TPSSh predicts that β-Li3PO4 (space group Pmn21) (-3% uniaxial strain along [100]) has a calculated smallest direct gap of 7.412 eV. Experimentally, unstrained Li3PO4 (Pnma) has an optical gap of 8.37 eV (single crystal, 78 K, optical absorption edge at K = 100 cm-1).